Computed values

Be2CoNi (I4/mmm, tetragonal); r²SCAN; bulk modulus: 209 GPa
Be7O8Zn (P3m1, trigonal); r²SCAN; density: 3.58 g/cm³; energy above competing phases: 65 meV/atom; cohesive energy: 5.92 eV/atom
HfN4TaTi2 (P63/mmc, hexagonal); r²SCAN; formation energy: -1.72 eV per atom
zinc-blende boron nitride; r2SCAN with independent particles and HSE06's gap, at long wavelengths; long-wave birefringence by independent particles: 0.000; long-wave refractive index by independent particles: 2.04; vs experiment: refractive index = 2.1 (300 K, infrared); BN (hexagonal layered (hBN), P63/mmc): size of the birefringence = 0.9 (single crystal, at 250 nm, optically negative, imaging spectroscopic ellipsometry)
HgTe5 (P3221, trigonal), temperature: 300, bands: hse06, carriers: electrons, doping: 19; strained cells' stresses (r2SCAN+rVV10); longitudinal modulus, as AMSET was given it: 42 GPa
NaAgGaAlO4 (Pc); r2SCAN+rVV10; density-of-states mass of the electrons: 0.38 mₑ; density-of-states mass of the holes: 2.71 mₑ; electrons' least distance to the next band, among the states near their edge: 3.65 eV; electron mass in the lightest direction: 0.36 mₑ; electron mass in the heaviest direction: 0.42 mₑ; distance from the electrons' edge to the other spin's: 0.00 eV
ordered Ba0.8Sr0.2O (I4/m, tetragonal); r²SCAN; density-of-states mass of the electrons: 1.10 mₑ; density-of-states mass of the holes: 2.43 mₑ; electrons' least distance to the next band, among the states near their edge: 0.61 eV; electron mass in the lightest direction: 0.51 mₑ; electron mass in the heaviest direction: 0.57 mₑ; distance from the electrons' edge to the other spin's: 0.00 eV
trifluorosulfonium tetrafluoroborate ((SF3)(BF4)) (P23, cubic), without spin polarization; r2SCAN+rVV10; density: 2.23 g/cm³; cohesive energy: 4.10 eV/atom